Simulation summary

With r2SCAN fit to orders, we obtain for LiMnAs (P4/nmm, no. 129) (transition: Néel) a θ_CW (fit to energies of magnetic configurations) of -2163 K and a magnon bandwidth from energy mapping of 224 meV.

With r2SCAN fit to orders, we obtain for Sr2LaOsO6 (P2_1/c, no. 14) (transition: Néel) a θ_CW (fit to energies of magnetic configurations) of -193 K.

With r2SCAN+U fit to orders, we obtain for Ca2MnCl6 (C2/m, no. 12) (transition: Curie) a θ_CW (fit to energies of magnetic configurations) of 13 K and a magnon bandwidth from energy mapping of 2 meV.

With r2SCAN fit to orders, we obtain for VSiO3 (R-3, no. 148) (transition: Néel) a θ_CW (fit to energies of magnetic configurations) of -2070 K, a magnon bandwidth from energy mapping of 337 meV and a spin-wave velocity v_sw from exchange constants fitted to different magnetic orders of 98.2 km s⁻¹.

Calculations on rubidium manganese tribromide (P6_3/mmc, no. 194) with r2SCAN+U+rVV10 fit to orders yield a θ_CW (fit to energies of magnetic configurations) of -110 K.

With r2SCAN+U fit to orders, we obtain for K2CoPdF6 (P4/mmm, no. 123) a θ_CW (fit to energies of magnetic configurations) of -472 K and a T_N^MF (total-energy mapping) of 1126 K.

With r2SCAN+rVV10 fit to orders, we obtain for NaFeO2 (Pna21) (transition: Néel) a θ_CW (fit to energies of magnetic configurations) of -1796 K, a magnon bandwidth from energy mapping of 173 meV and a spin-wave velocity v_sw from exchange constants fitted to different magnetic orders of 52.6 km s⁻¹.

With r2SCAN+U fit to orders, we obtain for NiFeOF3 (P-42_1m, no. 113) (transition: Néel) a θ_CW (fit to energies of magnetic configurations) of -224 K.

Calculations on BaCuFeS3 (Ama2, no. 40) (transition: Néel) with r2SCAN fit to orders yield a θ_CW (fit to energies of magnetic configurations) of -1454 K, a magnon bandwidth from energy mapping of 285 meV and a spin-wave velocity v_sw from exchange constants fitted to different magnetic orders of 105.0 km s⁻¹.

Calculations on NiMnAc2O6 (R-3, no. 148) (transition: Curie) with r2SCAN+U fit to orders yield a θ_CW (fit to energies of magnetic configurations) of 439 K, a magnon bandwidth from energy mapping of 245 meV and a spin wave stiffness coefficient from exchange constants fitted to spin configurations of 191 meV Å².

With r2SCAN+U fit to orders, we obtain for TiTcO4 (Cmmm, no. 65) (transition: Néel) a θ_CW (fit to energies of magnetic configurations) of -489 K.

With r2SCAN fit to orders, we obtain for ZnMn2O3 (P-4m2, no. 115) (transition: Néel) a θ_CW (fit to energies of magnetic configurations) of -1551 K and a magnon bandwidth from energy mapping of 94 meV.

With r2SCAN+U fit to orders, we obtain for thortveitite-type manganous pyrophosphate (C2/m, no. 12) (transition: Néel) a θ_CW (fit to energies of magnetic configurations) of -2 K, a magnon bandwidth from energy mapping of 3 meV and a spin-wave velocity v_sw from exchange constants fitted to different magnetic orders of 0.6 km s⁻¹. In experiments on it, the Curie-Weiss temperature is -23 K (fit 195-770 K).

Calculations on CrCl (P4/nmm, no. 129) (transition: Néel) with r2SCAN+U fit to orders yield a θ_CW (fit to energies of magnetic configurations) of -1291 K, a magnon bandwidth from energy mapping of 113 meV and a spin-wave velocity v_sw from exchange constants fitted to different magnetic orders of 37.5 km s⁻¹.

Calculations on zinc-blende manganese monoxide (transition: Néel) with r2SCAN+U fit to orders yield a θ_CW (fit to energies of magnetic configurations) of -1131 K and a magnon bandwidth from energy mapping of 54 meV. Measurements on MnO (fcc, Fm-3m) find a Curie-Weiss temperature of -610 K.

With r2SCAN fit to orders, we obtain for defect chalcopyrite manganese selenogallate (transition: Néel) a θ_CW (fit to energies of magnetic configurations) of -40 K. Experiment gives it a Curie-Weiss temperature of -23 K (give or take 2, by magnetic susceptibility, on a powder).